HSE06+D3 run on MgCaAsI [P-3m1] finished: calculated min. direct gap = 3.25 eV, mass per unit volume = 3.98 g/cm³, E_hull (compound itself excluded from the hull) = 7 meV atom⁻¹
DFT-HSE06 run on HgCuSeCl [Pbam] finished: calculated min. direct gap = 1.59 eV
DFT-HSE06 run on rubidium cadmium bromide (RbCdBr3) [I4/mcm] finished: calculated min. direct gap = 2.60 eV
HSE06+D3 run on InOCl [Pmmn] finished: calculated min. direct gap = 4.38 eV, mass per unit volume = 4.85 g/cm³, E_hull (compound itself excluded from the hull) = -1 meV atom⁻¹ [measured: density 4.64 g/cm³]
DFT-HSE06 run on CaPb2F6 [Immm] finished: calculated min. direct gap = 6.17 eV
DFT-HSE06 run on tetragonal BiOBr finished: calculated min. direct gap = 3.74 eV, calculated band gap including spin-orbit coupling = 2.91 eV, mass per unit volume = 7.24 g/cm³, E_hull (compound itself excluded from the hull) = -51 meV atom⁻¹ [measured: smallest direct gap 3.0 eV (293 K, optical absorption), band gap 2.92 eV (experimental value quoted from Springer Materials), density 8.082 g/cm³ (tetragonal, 288 K)]
r2SCAN+rVV10 run on cesium sodium rhodium fluoride (Cs2NaRhF6) [P6_3mc] finished: calculated min. direct gap = 2.80 eV
DFT-r2SCAN run on LaO2H [Pmn2_1] finished: calculated min. direct gap = 4.32 eV
DFT-HSE06 run on AgMoO2(AsO4) [P21/c] finished: calculated min. direct gap = 3.14 eV
r2SCAN+U run on Pb2FeVO6 [Pm] finished: calculated min. direct gap = 1.87 eV
DFT-HSE06 run on Mn4Ca2As3P [P-3m1] finished: calculated min. direct gap = 0.91 eV
DFT-HSE06 run on zinc indium sulfide (Zn2In2S5) [R3m] finished: calculated min. direct gap = 0.86 eV [measured: band gap 2.5 eV (IIIa, 300 K, direct, E perpendicular to c, reflection)]
DFT-HSE06 run on Br2O [Pna21] finished: calculated min. direct gap = 2.67 eV
r2SCAN+rVV10 run on gold scandium sulfide (AuScS2) [R-3m] finished: calculated min. direct gap = 2.20 eV
DFT-HSE06 run on HgSbS3 [P-1] finished: calculated min. direct gap = 2.19 eV
DFT-HSE06 run on high-temperature BaSiO3 finished: calculated min. direct gap = 6.50 eV
DFT-HSE06 run on copper gold sulfide (CuAuS) [Cmme] finished: calculated min. direct gap = 2.58 eV
DFT-HSE06 run on Ba2IrH5 [I4mm] finished: calculated min. direct gap = 0.79 eV
DFT-r2SCAN run on Na3PO4 [P-43n] finished: calculated min. direct gap = 4.60 eV
DFT-HSE06 run on RbGeCl3 [R3c] finished: calculated min. direct gap = 3.89 eV [measured: RbGeCl3 (P21/m): optical gap 3.9 eV (powder, UV-visible absorption edge)]
DFT-HSE06 run on Rb2N3Br [R-3m] finished: calculated min. direct gap = 5.12 eV
DFT-HSE06 run on CuTe2I [P2_1/c] finished: calculated min. direct gap = 1.63 eV [measured: optical gap 1.2 eV (single crystal, 298 K, spectral reflectance)]
DFT-r2SCAN run on irarsite (IrAsS) [P2_13] finished: calculated min. direct gap = 2.37 eV
DFT-HSE06 run on TlSe-type InTlSe2 finished: calculated min. direct gap = 1.21 eV [measured: smallest direct gap 1.36 eV (TlSe type, single crystal, forbidden direct transition, extrapolated to zero pressure, optical absorption)]